Computed values

| formula | symmetry | case | functional | remark | result | measured |
|---|---|---|---|---|---|---|
| AlAs3BIn | P3m1 | Hg_In, 1 of 4 replaced | MACE-MPA-0 (machine-learned potential) | - | substitution energy E_sub 0.59 eV | - |
| WMoSe2Te2 | P3m1 | Sb substituting for Se (next to 3 W), 1 in 8 | GGA-PBEsol | - | calculated maximum bandgap in the neighbourhood of the Fermi energy 0.321 eV; calculated ε(lowest unoccupied) − ε(highest occupied) 0.000 eV | - |
| AuCoSb4 (110) | P2/m | t_film = 12.7 Å | GGA-PBE | doubtful: it includes the strain energy of another functional's geometry | γ_surf 0.62 J/m^2 | - |
| CrH2InO4 | Pm | - | GGA-PBE | - | lattice parameter a 4.500 Å; unit cell dimension b 3.164 Å; c-axis length 5.149 Å | - |
| LaAuGe | P63mc | - | r2SCAN meta-GGA | - | lattice parameter a 4.487 Å; c-axis length 8.205 Å | a = 4.462, c = 8.161 Å (diffraction) |
| BrCl2K3 | P-6m2 | V_K^{0} (next to 6 Cl), supercell of 24 atoms | GGA-PBE | - | average outward relaxation of the first-neighbor shell around the defect 0.190 Å; maximum host-atom displacement 0.459 Å | - |
| HfNb2O8Sr | Cm | - | SevenNet-0+D3(BJ) (machine-learned potential) | - | mean atomic volume 13.8 Å³/atom | - |
| NbO6Rb2Ta | I4mm | - | optB86b-vdW | doubtful | harmonic average of the effective mass of holes over crystal directions 1.623 m0 | - |
| B2 AlNi | - | - | r2SCAN meta-GGA | - | mean atomic volume 11.7 Å³/atom | volume 11.96 Å³/atom (diffraction) |
| FeLiP (100) | P4/nmm | t_film = 9.1 Å | GGA-PBEsol | doubtful | WF 4.31 eV | - |
| α-PbO2-type O2Ti | - | - | HSE06 hybrid DFT | - | calculated maximum bandgap in the neighbourhood of the Fermi energy 4.217 eV; calculated ε(lowest unoccupied) − ε(highest occupied) 4.217 eV | O2Ti (Pbcn): band gap 3.18 eV (powder, nanostructure, valence-loss EELS and UV-VIS diffuse reflectance) |
| Si2Ta | I4/mmm | - | CHGNet 0.3.0 (machine-learned potential) | - | mean atomic volume 14.7 Å³/atom | Si2Ta (P6422): volume 14.47 Å³/atom (diffraction) |
| Al3InN6Sc2 (10-10) | P31m | t_film = 9.8 Å | GGA-PBE | doubtful: it includes the strain energy of another functional's geometry | γ_surf 1.33 J/m^2 | - |
| SrNi2Ge2 | I4/mmm | (101) surface, 7.7 Å film | optB88-vdW | doubtful: it includes the strain energy of another functional's geometry | γ_surf 1.06 J/m^2 | - |
| GeNiPdSi | Pmn21 | - | SevenNet-0 (machine-learned potential) | doubtful: it relaxed to a cell whose proportions differ from the given one's by over 8% | polycrystalline shear modulus in the Voigt-Reuss-Hill approximation 29.43 GPa; VRH-averaged elastic modulus E 82.50 GPa | - |
| Ti3GeN4O2 | P1 | - | GGA-PBEsol | - | mass density 3.176 g cm⁻³; ⟨dNN⟩ 1.824 Å; lattice parameter a 5.355 Å; unit cell dimension b 5.802 Å; c-axis length 5.828 Å; average distance d_avg from Ti to the 4 nearest atoms 1.884 Å | - |
| zinc-blende GaP | F-43m | (110) surface, 7.8 Å film | r2SCAN+rVV10 | - | γ_surf 1.04 J/m^2 | surface energy 1.9 J/m² (zinc-blende, (110) face) |
| C3Si | R3m | V_C^{0} (next to 4 C), -0.75% equibiaxial strain in (0001) ∥ cubic {111}, supercell size: 28 atoms | GGA-PBEsol | - | calculated maximum bandgap in the neighbourhood of the Fermi energy 0.613 eV; calculated ε(lowest unoccupied) − ε(highest occupied) 0.000 eV | - |
| wurtzite AlAs (11-20) | P63mc | t_film = 10.0 Å | PBE0@PBE | - | E_vac − E_VBM 6.22 eV | AlAs (F-43m): ionisation energy 6 eV |
| GeO4Si (010) | Cmmm | t_film = 12.3 Å | HSE06 hybrid DFT | - | electron affinity χ 5.03 eV | - |
| 3C-CSi | - | P_Si, 1 of 27 replaced | GGA-PBEsol | doubtful | M_tot per cell 0.148 μB; max. atomic spin moment ms 0.001 μB | - |
| karrooite (MgO5Ti2) | - | - | GGA-PBEsol | - | calculated minimum vertical band gap 2.744 eV | band gap 3.4 eV (pseudobrookite) |
| Ag3BrCl2 | Immm | - | HSE06@PBE | - | calculated minimum vertical band gap 2.650 eV | - |
| PbFe2TiO6 | R3 | neutral Ti-on-Fe antisite (site 2 of 2), 40-atom cell | GGA-PBEsol | - | average outward relaxation of the first-neighbor shell around the defect -0.060 Å; maximum host-atom displacement 0.103 Å | - |
| C3NZr4 | Pm-3m | V_C^{0}, pure-element reservoirs, 32-atom supercell | MACE-MPA-0 (machine-learned potential) | - | energy of formation 1.14 eV | - |
| 2H-MoS2 | P63/mmc | P_S, (0001)-oriented, in-plane biaxial strain of +1.5%, 1 of 16 sites doped | PET-OMat-S (machine-learned potential) | doubtful: it includes the strain energy of another functional's geometry | substitution energy E_sub 1.53 eV | - |
| Sn3GeS4 | - | sheet | revPBE | doubtful | electron affinity χ 3.16 eV | - |
| CdClS2Sb (001) | Pnma | t_film = 6.4 Å | HSE06 hybrid DFT | - | E_vac − E_VBM 6.25 eV | - |
| AgCrTe2 | R3m | V_Te^{0} (4-fold site), pure-element reservoirs, 28-atom supercell | GGA-PBE | - | energy of formation 2.33 eV | - |
| InTe | - | V_Te^{0} in a sheet, Te-rich environment, 36 atoms per supercell | GGA-PBEsol | - | energy of formation 1.98 eV | - |
| ScAlO3 perovskite | Pnma | (001) surface, 7.5 Å film | MS2 | - | calculated minimum vertical band gap 3.898 eV | - |
| CuPt2Zn (110) | Fm-3m | t_film = 8.5 Å | GGA-PBEsol | - | ⟨dNN⟩ 2.581 Å; vertical distance between the film's topmost and bottommost nuclei 6.664 Å; smallest interatomic separation 2.565 Å | - |